Simulation summary

1. AuCuF6 [R-3, #148], [0001]–[11-20] shear strain: +4.5%: HISS calculated Eg 0.2 eV
2. InGa2AlSb4 [Cm]: DFT (PBEsol) calculated smallest direct gap 0.163 eV
3. Rh2CuAl [P4/mmm, #123]: DFT (PBEsol) elastic constant C13 180.8 GPa, elastic constant C33 292.8 GPa, elastic constant C44 134.6 GPa, isotropic Poisson ratio (VRH) 0.321, polycrystalline longitudinal elastic wave velocity vl 5.913 km/s, polycrystalline transverse sound velocity 3.036 km/s
4. CsInBr2 [R-3m], +1.5% biaxial strain in the (0001) plane: BLYP calculated smallest direct gap 3.029 eV
5. Hf2CrRh [P4/mmm, #123]: DFT (PBEsol) lowest optical phonon frequency at Γ (imaginary shown as negative) 89.85 cm-1
6. NbAg4 [I4/m, #87], under biaxial strain of -3% in the (001) plane: HISS calculated Eg 0.0 eV
7. Ca2AuN [R3m], on the lattice of Sr2AuN: GW (G0W0@r²SCAN) calculated Eg 0.9 eV
8. Ba3SrNb2O9 [P-3m1, #164], under biaxial strain of -1.5% in the (10-10) plane: SevenNet-0 (machine-learned potential) atomic volume 16 A^3/atom; vs observed: unstrained Ba3SrNb2O9 (P63/mmc): volume = 16.33 Å³/atom (diffraction)